rhombohedral ordered In₀.₅Ga₀.₅S in R3m (in the unit cell of InGaSe₂) was studied in LDA (VWN), where its theoretical bandgap equals 0.34 eV.
Within DFT (PBEsol), hexagonal Cs2 Te1 in P6₃/mmc is found to have a theoretical bandgap of 1.76 eV. As measured, Cs2 Te1 (Pnma) has a band gap of 3.3 eV.
Zn6WO8 in Fm-3m was studied in WC, where its theoretical bandgap equals 0.00 eV.
tetragonal Cu1 Ni1 Ru1 in I4mm was studied in RPBE, where its theoretical bandgap equals 0.00 eV.
tetragonal In2 Se4 Zn1 in I-42m (in the unit cell of CdIn₂Se₄) was studied in HSE06@PBE, where its theoretical bandgap equals 1.52 eV. In the lab, In2 Se4 Zn1 (I-42m) shows a band gap of 1.82 eV (film, 293 K, optical absorption).
Within HSE06@PBE, tetragonal Ba1 O6 Pb1 Sn2 in P4₂/mcm is found to have a theoretical bandgap of 2.25 eV.
Within HSE06 hybrid DFT, half-Heusler TiPtSn (biaxial ε∥ = -3%, (001) plane) is found to have a theoretical bandgap of 1.30 eV.
Within HSE06@PBE, tetragonal Cl1 H1 Rb2 in P4/mbm is found to have a theoretical bandgap of 4.29 eV.
trigonal C1 N1 Nb2 in P-3m1 (P-3m1-ordered, unlike-pair fraction 25%) was studied in r2SCAN meta-GGA, where its theoretical bandgap equals 0.00 eV.
Within PBE0, KTaS3 in R3m (at 4 GPa) is found to have a theoretical bandgap of 1.52 eV.
A 2D sheet of Hf1 Se2 was studied in DFT (PBEsol), where its theoretical bandgap equals 0.43 eV.
cubic Eu1 O1 in Fm-3m (+1% axial strain in the [111] direction) was studied in DFT-LDA, where its theoretical bandgap equals 0.00 eV. Experimentally, unstrained Eu1 O1 (Fm-3m) has a band gap of 1.12 eV (between 4f and 5d states).
Within PBE+D3(BJ), Ga6AlN3As4 in R3m (+2% biaxial strain in the (0001) plane, other dimensions held) is found to have a theoretical bandgap of 0.00 eV.
BeAl in P-6m2 was studied in LAK, where its theoretical bandgap equals 0.00 eV.
orthorhombic Hf1 Nb3 O8 in Cmmm (-0.8% axial strain in the [100] direction) was studied in DFT (PBEsol), where its theoretical bandgap equals 0.00 eV.
orthorhombic Cd1 S2 Te2 Zn3 in Cmm2 was studied in PBE0@PBE, where its theoretical bandgap equals 2.21 eV.
orthorhombic Mg2 O3 Zn1 in Immm (biaxial ε∥ = +1%, (010) plane) was studied in HSE06@PBE, where its theoretical bandgap equals 4.37 eV.
Within GW (G0W0 from PBE), Ti2GeO6 in C222 (+2.4% uniaxial strain along [100]) is found to have a theoretical bandgap of 6.26 eV.
Ni2In-type MnPtGa was studied in AM05, where its theoretical bandgap equals 0.00 eV.
Within r2SCAN meta-GGA, monoclinic Cd1 O3 Sn2 in C2/m (-1.2% axial strain in the [010] direction) is found to have a theoretical bandgap of 1.39 eV.
Within PBE0@PBE, rhombohedral Br1 Cs1 F6 in R-3 (-0.75% axial strain in the [0001] direction) is found to have a theoretical bandgap of 6.14 eV.
Within r2SCAN+rVV10, Ta3WO8 in Immm (at 20 GPa) is found to have a theoretical bandgap of 0.00 eV.
AlB2-type VB₂ in P6/mmm was studied in vdW-DF-cx, where its theoretical bandgap equals 0.00 eV. Experiment gives it a band gap of 0 eV (a metal, no gap).
monoclinic Ge1 Hf1 N8 Si2 Zr2 in Cm was studied in GLLB-SC, where its theoretical bandgap equals 1.50 eV.